Mn<sub>2</sub>CoGe (manganese cobalt germanide) (F-43m), under uniaxial strain of +1.5% in the [001] direction; r²SCAN; D<sub>calc</sub> 7.611 g/cm³; average distance from each atom to its closest neighbor 2.577 angstrom; d<sub>min</sub>(Mn–first shell) 2.577 angstrom; maximum distance from Mn to its first-shell neighbors 2.577 angstrom; mean strain normal to the load axis -0.750 %
double perovskite Sr<sub>2</sub>AlTaO<sub>6</sub>, under biaxial strain of +1% in the (110) plane; v2-sregTM; calculated E<sub>g</sub>^dir 3.706 eV
Ta-Ti-Cr-Ru compound TaTiCrRu (P4mm); r2SCAN+rVV10; electronic DOS in a window of about ±0.2 eV centered on the Fermi energy 0.503 states/eV per atom; average Fermi velocity 4.546 10⁵ m/s; spin polarization P close to the Fermi level -54.98 %; largest local magnetic moment (spin contribution) 1.319 μ_B
YAuSTe (R-3m); HSE06+D3(BJ); calculated band gap E<sub>g</sub> 0.56 eV
InAl<sub>4</sub>Sb<sub>4</sub>As (R3m); PET-OMat-S (machine-learned potential); min. optical phonon freq. at Γ (imag. as negative) 29.45 1/cm
PdTe (palladium telluride) (Cmcm); PBEsol; cell volume per atom 21.0 Å3/atom [observed: PdTe (P63/mmc): volume 21.17 Å³/atom (diffraction)]
K<sub>2</sub>LiScI<sub>2</sub>Br<sub>4</sub> (I4/m), +1.5% biaxial (110) strain at constant perpendicular cell length; r²SCAN; energy difference ΔE with respect to the unstrained lattice 1.895 meV/atom; avg. in-plane stress (+ = tension) 0.600 GPa
BeZnSe<sub>2</sub> (beryllium zinc selenide) (Pmn2<sub>1</sub>); LDA; calculated band gap E<sub>g</sub> 2.14 eV
SiGe7 (P-4m2), -3% uniaxial strain along [110]; LDA; energy difference ΔE with respect to the unstrained lattice 6.016 meV/atom; longitudinal stress in uniaxial tension (+) or compression (−) -2.678 GPa
CsNaZrF<sub>6</sub> (cesium sodium zirconium fluoride) (P312); PET-MAD-S 1.6 (machine-learned potential) (remark: without LO-TO splitting); top zone-centre optical mode 562 1/cm
Zn<sub>4</sub>As<sub>2</sub>IBr (I-4), under biaxial strain of -1.6% in the (100) plane; r²SCAN; static k value 14.8
AgTaNb2W4 (C2/m); HSE06; electronic DOS in a window of about ±0.2 eV centered on the Fermi energy 0.683 states/eV per atom
ZrGaAl2 (I4/mmm); PBEsol; bulk modulus 110 GPa
Ag-Ni-Zn compound Ag<sub>2</sub>Ni<sub>3</sub>Zn (P4/mmm); PBEsol; elastic stiffness c33 175.8 GPa; elastic stiffness c44 99.84 GPa; Poisson's ratio ν<sub>H</sub> in the Hill approximation 0.364; polycrystalline P-wave velocity 4.830 km/s; polycrystalline transverse sound velocity 2.235 km/s; elastic-constant Debye temperature T<sub>D</sub> 320.6 K
VTi<sub>3</sub>C<sub>4</sub> (vanadium titanium carbide) (Cmmm); LAK; cell volume per atom 10.0 Å3/atom
Ga2NAs (P-4m2); r²SCAN; D<sub>calc</sub> 5.747 g/cm³; average distance from each atom to its closest neighbor 2.141 angstrom; lattice parameter along the a axis 3.610 angstrom; lattice constant c 5.065 angstrom; ⟨d⟩ from the N site to its 4 NNs 2.067 angstrom